Computed values

Within HISS, YIn6 in P4/nbm is found to have a DOS within ~0.4 eV of EF of 0.206 states/eV per atom.
The (100) surface plane of NiAgZn4 in C2/m (4.3 Å film) was studied in hybrid DFT (HSE06), where its work function Φ equals 3.45 eV.
The (110) surface plane of HfZr2NbN4 in P4/mmm (4.5 Å film) was studied in DFT-PBEsol, where its work function Φ equals 2.90 eV.
A C dopant on an O site (next to 1 Rh) in Ba3CaRh2O9 in P-3m1 (1 in 18) was studied in hybrid DFT (HSE06), where its total spin moment per cell equals 6 μ_B and its largest atomic spin magnetic moment equals 1.054 μ_B.
Experimentally, Ca2CoSi2O7 (P-421m) has an ordered moment of 3.1 μB (melilite (averaged tetragonal structure), single crystal, for Co, 2 K, single-crystal neutron diffraction). melilite-type Ca2CoSi2O7 was studied in DD-r2SCANH, where its calculated largest spacing between adjacent energy levels near the Fermi level equals 5.992 eV, its calculated energy gap between occupied and unoccupied states equals 5.992 eV and its largest atomic spin magnetic moment equals 2.646 μ_B.
Within optB88-vdW, the (0001) surface of Ni3In in P63/mmc (4.2 Å film) is found to have a magnetic moment of 0.30 μ_B/atom.
Ti4BiSb3 in R3 was studied in DFT (r2SCAN), where its E_form equals -0.44 eV per atom.
Within PBEsol+SOC, a Co dopant on a Pt site (site 4 of 4) in ScFe2Pt9 in P4/mmm (11.1% Co) (remark: not the ground state) is found to have a DOS within ~0.4 eV of EF of 0.866 states/eV per atom, a total spin moment per cell of 10.08 μ_B, a largest atomic spin magnetic moment of 3.229 μ_B and a maximum absolute local orbital moment of 0.068 μ_B.